1. BiRuF7 (P-1): r²SCAN+rVV10 net moment 0.00 μB per atom
2. ScCoNi3As4 (P6_3/mmc): r²SCAN+rVV10 volume 15.1 Å³ per atom
3. vanadium(V) oxide (C2/m): HSE computed band gap 1.65 eV [observed: V2O5 (phase not stated): optical gap 2.2 eV (undoped)]
4. Ru3O4 (P-1): r²SCAN largest atomic moment 0.77 μB, magnetisation 0.02 T, size of the spin polarisation at Fermi level 8 %
5. CrNb15O13 (P4/nmm): r²SCAN net moment 0.00 μB per atom
6. Ta2Ir5Si (Cmc2_1): r²SCAN density 18.76 g/cm³, energy above competing phases 98 meV/atom, cohesive energy 7.71 eV/atom, states at Fermi level 0.30 per eV per atom
7. ScCo2H (C2/m): r²SCAN volume 11.0 Å³ per atom
8. SrNiN (Cmcm): a test of r²SCAN's magnetic order (no splitting calculated) (remark: not an altermagnet) mean altermagnetic splitting in HSE06 0.000 eV
9. MgInGaO4 (R3m): r²SCAN bulk modulus 169 GPa
10. PdScAlTe5 (P-3m1): r²SCAN+rVV10 volume 28.4 Å³ per atom
11. CoAu2Mo2Te5 (R-3m): r²SCAN+rVV10 (remark: the magnetic order is undecided) largest atomic moment 1.66 μB, magnetisation 0.08 T, size of the spin polarisation at Fermi level 40 %
12. Lu2Ta3ReRu8OsSn5 (P1), (2-12) facet: r²SCAN surface energy 2.14 J/m²
13. Rb3Cu2Br3Cl6 (R-3c): r²SCAN energy of formation -1.20 eV per atom
14. CuO (R-3c): a test of r²SCAN+U's magnetic order (no splitting calculated) (remark: not an altermagnet) mean altermagnetic splitting in HSE06 0.000 eV
15. Cu3Be2O5 (P4_2/mmc): a study of an altermagnet's splitting in HSE06 (with r²SCAN+U's k-mesh correction) (remark: from a coarse k-mesh) mean altermagnetic splitting in HSE06 0.392 eV
16. Mg4VO5 (P-3m1): r²SCAN bulk modulus 169 GPa
17. In3C2F (P1): r²SCAN energy of formation -0.60 eV per atom
18. La8MgNi6 (R-3), no spin: r²SCAN density 6.57 g/cm³, cohesive energy 4.31 eV/atom, states at Fermi level 0.946 per eV per atom
19. alpha-MnTe (P63/mmc): r²SCAN+rVV10 shear modulus 27 GPa, Young's modulus 69 GPa [observed: MnTe (F-43m): Young's modulus 34 GPa (film, nanoindentation on the)]
20. NbV7O8 (Cmm2): HSE largest atomic moment 2.17 μB, magnetisation 0.00 T
21. TaVGe2 (P21): r²SCAN (remark: the magnetic order is undecided) largest atomic moment 0.29 μB, magnetisation 0.00 T, size of the spin polarisation at Fermi level 0.00 %, lead of parallel spins over the best other order 0.0 meV per magnetic atom
22. TiMn4Co8Si3 (Pm-3m): r²SCAN density 7.59 g/cm³, energy above competing phases 22 meV/atom, cohesive energy 4.78 eV/atom, states at Fermi level 0.27 per eV per atom
23. ScGeBO5 (P6_3/mmc): r²SCAN net moment 0.00 μB per atom
24. TiO(NO3)2 (Cmc21): r²SCAN+rVV10 volume 12.0 Å³ per atom
25. SrGaSn5 (P3m1): r²SCAN volume 32.4 Å³ per atom
26. NiPd (P4/nmm): r²SCAN net moment 0.52 μB per atom
27. ThC (Cmcm): r²SCAN (remark: the magnetic order is undecided) net moment 0.19 μB per atom
28. Na2NiBr4 (Pbam): r²SCAN energy of formation -1.28 eV per atom
29. MgMn2Rh2P4 (P2_1/m): r²SCAN+rVV10 states at Fermi level 0.395 per eV per atom
30. NaIF6 (Fm-3m): r²SCAN density 2.81 g/cm³, cohesive energy 2.91 eV/atom
31. YFeAl (Pnma): r²SCAN density 4.85 g/cm³, energy above competing phases 116 meV/atom, cohesive energy 4.33 eV/atom, states at Fermi level 0.42 per eV per atom
32. TiSe2S (P21/m): r²SCAN+rVV10 net moment 0.00 μB per atom